DFT results

formula & space group & system & experimental value & method & remark & result \\
\hline
SnGeSi6 & R3m & - & - & DFT (PBE) & - & polycrystalline shear modulus in the Voigt-Reuss-Hill approximation 51.99 GPa; E$_{VRH}$ 126.8 GPa; elastic stiffness c11 150.8 GPa; elastic stiffness c12 41.59 GPa; elastic stiffness c13 33.77 GPa \\
In$_{5}$AsSb$_{4}$ & R3m, no. 160 & - & - & PET-OMat-S (machine-learned potential) & - & polycrystalline shear modulus in the Voigt-Reuss-Hill approximation 17.35 GPa; E$_{VRH}$ 45.45 GPa; elastic stiffness c11 67.55 GPa; elastic stiffness c12 29.36 GPa; elastic stiffness c13 21.90 GPa; elastic stiffness c33 77.01 GPa \\
Ca$_{6}$Sb$_{3}$Br$_{2}$Cl & P31m, no. 157 & - & - & PET-OMAD-S (machine-learned potential) & - & polycrystalline shear modulus in the Voigt-Reuss-Hill approximation 8.50 GPa; E$_{VRH}$ 23.31 GPa; elastic stiffness c11 49.24 GPa; elastic stiffness c12 19.67 GPa; elastic stiffness c13 20.35 GPa; elastic stiffness c33 50.51 GPa \\
Fe3Co7 & Amm2 & - & - & SevenNet-0 (machine-learned potential) & - & polycrystalline shear modulus in the Voigt-Reuss-Hill approximation 54.03 GPa; E$_{VRH}$ 142.3 GPa \\
BaAg2Al & R-3m & - & - & PET-OMat-S (machine-learned potential) & - & polycrystalline shear modulus in the Voigt-Reuss-Hill approximation 16.21 GPa; E$_{VRH}$ 42.88 GPa; elastic stiffness c11 79.45 GPa; elastic stiffness c12 35.83 GPa; elastic stiffness c13 19.29 GPa; elastic stiffness c33 62.23 GPa \\
Cd$_{2}$SeTe & P$\bar{4}$m2, no. 115 & - & - & r2SCAN meta-GGA & - & polycrystalline shear modulus in the Voigt-Reuss-Hill approximation 14.54 GPa; E$_{VRH}$ 39.45 GPa; ΔE relative to P3m1 -5.96 meV per atom; Hill-averaged Poisson ratio 0.356; polycrystalline longitudinal sound velocity 3.412 km s⁻¹ \\
cesium tungsten chloride Cs$_{2}$WCl$_{6}$ & Fm$\bar{3}$m, no. 225 & in the unit cell of Rb$_{2}$WCl$_{6}$ & - & PET-MAD-S 1.6 (machine-learned potential) & - & polycrystalline shear modulus in the Voigt-Reuss-Hill approximation 9.00 GPa; E$_{VRH}$ 23.86 GPa; elastic stiffness c11 28.69 GPa; elastic stiffness c12 19.79 GPa; elastic stiffness c44 14.37 GPa; Hill-averaged Poisson ratio 0.325 \\
calcium cadmium arsenide CaCd$_{2}$As$_{2}$ & P$\bar{3}$m1, no. 164 & - & - & PET-MAD-S 1.6 (machine-learned potential) & - & polycrystalline shear modulus in the Voigt-Reuss-Hill approximation 30.18 GPa; E$_{VRH}$ 75.91 GPa; elastic stiffness c11 101.6 GPa; elastic stiffness c12 34.72 GPa; elastic stiffness c13 27.58 GPa; elastic stiffness c33 88.72 GPa \\
Cd6S5Se & P-4m2 & - & - & PET-OMAD-S+D3(BJ) (machine-learned potential) & - & polycrystalline shear modulus in the Voigt-Reuss-Hill approximation 14.74 GPa; E$_{VRH}$ 41.05 GPa; elastic stiffness c11 89.09 GPa; elastic stiffness c12 43.18 GPa; elastic stiffness c13 58.21 GPa; elastic stiffness c33 73.54 GPa \\
zinc-blende CdTe & F-43m & - & shear modulus = 14 GPa (polycrystal, 298 K), Young's modulus = 36.52 GPa (cubic), C44 = 20.4 GPa (cubic) & DFT (PBE) & - & polycrystalline shear modulus in the Voigt-Reuss-Hill approximation 12.21 GPa; E$_{VRH}$ 33.26 GPa; elastic stiffness c44 17.21 GPa \\
iron copper selenide Fe$_{5}$CuSe$_{6}$ & R$\bar{3}$, no. 148 & - & - & MACE-MPA-0 (machine-learned potential) & - & polycrystalline shear modulus in the Voigt-Reuss-Hill approximation 29.73 GPa; E$_{VRH}$ 75.61 GPa; elastic stiffness c11 99.65 GPa; elastic stiffness c12 40.45 GPa; elastic stiffness c13 30.26 GPa; elastic stiffness c33 96.35 GPa \\
W-Ni compound WNi & R$\bar{3}$m, no. 166 & - & - & EAM (force field) & doubtful: the cell is unstable against strain in DFT & polycrystalline shear modulus in the Voigt-Reuss-Hill approximation 29.97 GPa; E$_{VRH}$ 83.75 GPa; elastic stiffness c11 220.5 GPa; elastic stiffness c12 114.3 GPa; elastic stiffness c13 80.48 GPa; elastic stiffness c33 233.5 GPa \\
tin silicide SnSi$_{7}$ & P$\bar{4}$m2, no. 115 & in the unit cell of GeSi$_{7}$ & - & DFT (PBEsol) & doubtful: the k-mesh, or the interpolation on it, may be too coarse & polycrystalline shear modulus in the Voigt-Reuss-Hill approximation 45.49 GPa; E$_{VRH}$ 119.0 GPa; elastic stiffness c11 162.5 GPa; elastic stiffness c12 75.38 GPa; Hill-averaged Poisson ratio 0.309; polycrystalline longitudinal sound velocity 7.202 km s⁻¹ \\
indium gallium selenide In$_{3}$GaSe$_{4}$ & P3m1, no. 156 & - & - & PET-OMat-S+D3(BJ) (machine-learned potential) & - & polycrystalline shear modulus in the Voigt-Reuss-Hill approximation 13.43 GPa; E$_{VRH}$ 34.71 GPa; elastic stiffness c11 65.87 GPa; elastic stiffness c12 22.99 GPa; elastic stiffness c13 12.08 GPa; elastic stiffness c33 37.60 GPa \\
mercury zinc telluride HgZn$_{2}$Te$_{3}$ & P6$_{3}$mc, no. 186 & - & - & DFT (PBEsol) & - & polycrystalline shear modulus in the Voigt-Reuss-Hill approximation 19.14 GPa; E$_{VRH}$ 50.48 GPa; elastic stiffness c11 71.67 GPa; elastic stiffness c12 34.97 GPa; elastic stiffness c13 28.08 GPa \\
Ga$_{3}$NPAs & P3m1, no. 156 & in the unit cell of Al$_{3}$NPAs & - & PET-OMAD-S (machine-learned potential) & - & polycrystalline shear modulus in the Voigt-Reuss-Hill approximation 42.93 GPa; E$_{VRH}$ 111.9 GPa; elastic stiffness c11 151.3 GPa; elastic stiffness c12 66.66 GPa; elastic stiffness c13 55.24 GPa; elastic stiffness c33 201.4 GPa \\
Mn2Co4GaPb & R-3m & - & - & MACE-MPA-0 (machine-learned potential) & - & polycrystalline shear modulus in the Voigt-Reuss-Hill approximation 69.93 GPa; E$_{VRH}$ 182.7 GPa; elastic stiffness c11 286.0 GPa; elastic stiffness c12 103.9 GPa; elastic stiffness c13 90.06 GPa; elastic stiffness c33 275.3 GPa \\
molybdenum tantalum carbide MoTaC$_{2}$ & P$\bar{3}$m1, no. 164 & - & - & MACE-MPA-0 (machine-learned potential) & - & polycrystalline shear modulus in the Voigt-Reuss-Hill approximation 176.2 GPa; E$_{VRH}$ 461.7 GPa; elastic stiffness c11 609.1 GPa; elastic stiffness c12 252.6 GPa; elastic stiffness c13 309.7 GPa; elastic stiffness c33 716.2 GPa \\
Ru6Rh7Co & P3m1 & - & - & MACE-MPA-0 (machine-learned potential) & - & polycrystalline shear modulus in the Voigt-Reuss-Hill approximation 158.1 GPa; E$_{VRH}$ 404.4 GPa; elastic stiffness c11 568.7 GPa; elastic stiffness c12 206.3 GPa; elastic stiffness c13 174.9 GPa; elastic stiffness c33 498.2 GPa \\
MgHg$_{2}$SeTe$_{2}$ & P3m1, no. 156 & - & - & revPBE+D3 & - & polycrystalline shear modulus in the Voigt-Reuss-Hill approximation 9.11 GPa; E$_{VRH}$ 25.61 GPa; elastic stiffness c11 62.41 GPa; elastic stiffness c12 42.51 GPa; elastic stiffness c13 34.72 GPa; elastic stiffness c33 59.76 GPa \\
HfSi$_{2}$Ge$_{3}$ & Cm, no. 8 & - & - & PET-OMAD-S (machine-learned potential) & - & polycrystalline shear modulus in the Voigt-Reuss-Hill approximation 27.68 GPa; E$_{VRH}$ 73.26 GPa; Hill-averaged Poisson ratio 0.323; polycrystalline longitudinal sound velocity 4.102 km s⁻¹; shear sound speed (polycrystalline) 2.097 km s⁻¹; Debye temperature from elastic constants 258.1 K \\
tin lead silicide Sn$_{2}$PbSi$_{5}$ & Cmm2, no. 35 & - & - & GFN1-xTB (tight binding) & - & polycrystalline shear modulus in the Voigt-Reuss-Hill approximation 21.20 GPa; E$_{VRH}$ 57.71 GPa \\
SnGe3Se4 & C2/m & - & - & PET-MAD-S 1.6 (machine-learned potential) & - & polycrystalline shear modulus in the Voigt-Reuss-Hill approximation 32.51 GPa; E$_{VRH}$ 80.34 GPa; Hill-averaged Poisson ratio 0.235; polycrystalline longitudinal sound velocity 4.063 km s⁻¹; shear sound speed (polycrystalline) 2.390 km s⁻¹; Debye temperature from elastic constants 274.2 K \\
Ni$_{4}$GeSi$_{3}$ & Pmc2$_{1}$, no. 26 & - & - & SevenNet-0 (machine-learned potential) & - & polycrystalline shear modulus in the Voigt-Reuss-Hill approximation 36.79 GPa; E$_{VRH}$ 102.3 GPa \\
Au4InGe & R3 & - & - & PET-OMAD-S (machine-learned potential) & - & polycrystalline shear modulus in the Voigt-Reuss-Hill approximation 13.80 GPa; E$_{VRH}$ 39.84 GPa; elastic stiffness c11 121.0 GPa; elastic stiffness c12 109.3 GPa; elastic stiffness c13 114.9 GPa; elastic stiffness c33 170.0 GPa \\
hexagonal-diamond Ge & P63/mmc & - & Ge (Fd-3m): shear modulus = 55.3 GPa, Young's modulus = 133 GPa (single crystal, 298 K, whisker, along its axis) & DFT-LDA & - & polycrystalline shear modulus in the Voigt-Reuss-Hill approximation 53.85 GPa; E$_{VRH}$ 129.7 GPa; elastic stiffness c11 151.8 GPa; elastic stiffness c12 38.15 GPa; elastic stiffness c13 25.32 GPa; elastic stiffness c33 175.8 GPa \\
barium tantalum ruthenium oxide Ba$_{3}$TaRu$_{2}$O$_{9}$ & P4/mmm, no. 123 & - & - & SevenNet-l3i5 (machine-learned potential) & not the ground state & polycrystalline shear modulus in the Voigt-Reuss-Hill approximation 67.76 GPa; E$_{VRH}$ 176.2 GPa; elastic stiffness c11 276.7 GPa; elastic stiffness c12 117.6 GPa; elastic stiffness c13 100.6 GPa; elastic stiffness c33 174.8 GPa \\
Ti-W compound Ti$_{5}$W$_{3}$ & Im$\bar{3}$m, no. 229 & - & - & PET-OMat-S (machine-learned potential) & - & polycrystalline shear modulus in the Voigt-Reuss-Hill approximation 28.25 GPa; E$_{VRH}$ 79.92 GPa; elastic stiffness c11 182.9 GPa; elastic stiffness c12 141.9 GPa; elastic stiffness c44 35.06 GPa \\
barium lead sulfide BaPb$_{2}$S$_{3}$ & P$\bar{3}$m1, no. 164 & - & - & PET-OMat-S (machine-learned potential) & - & polycrystalline shear modulus in the Voigt-Reuss-Hill approximation 25.95 GPa; E$_{VRH}$ 65.76 GPa; elastic stiffness c11 79.67 GPa; elastic stiffness c12 26.66 GPa; elastic stiffness c13 35.50 GPa; elastic stiffness c33 68.58 GPa \\
indium gallium arsenide In$_{2}$GaAs$_{3}$ & I$\bar{4}$m2, no. 119 & - & - & PET-OMat-S+D3(BJ) (machine-learned potential) & - & polycrystalline shear modulus in the Voigt-Reuss-Hill approximation 27.46 GPa; E$_{VRH}$ 70.96 GPa; elastic stiffness c11 99.50 GPa; elastic stiffness c12 26.28 GPa; elastic stiffness c13 44.66 GPa; elastic stiffness c33 80.97 GPa \\
CsPbBr3 & Pm-3m & on the lattice of CsPbI3 & unstrained CsPbBr3 (Pnma): Young's modulus = 15.8 GPa & DFT (PBEsol) & - & polycrystalline shear modulus in the Voigt-Reuss-Hill approximation 5.68 GPa; E$_{VRH}$ 13.62 GPa; elastic stiffness c11 19.30 GPa; elastic stiffness c12 1.65 GPa; elastic stiffness c44 4.20 GPa \\
molybdenum hafnium phosphide MoHfP$_{2}$ & P$\bar{3}$m1, no. 164 & - & - & MACE-MPA-0 (machine-learned potential) & - & polycrystalline shear modulus in the Voigt-Reuss-Hill approximation 108.9 GPa; E$_{VRH}$ 275.4 GPa; elastic stiffness c11 270.2 GPa; elastic stiffness c12 115.8 GPa; elastic stiffness c13 164.7 GPa; elastic stiffness c33 365.3 GPa \\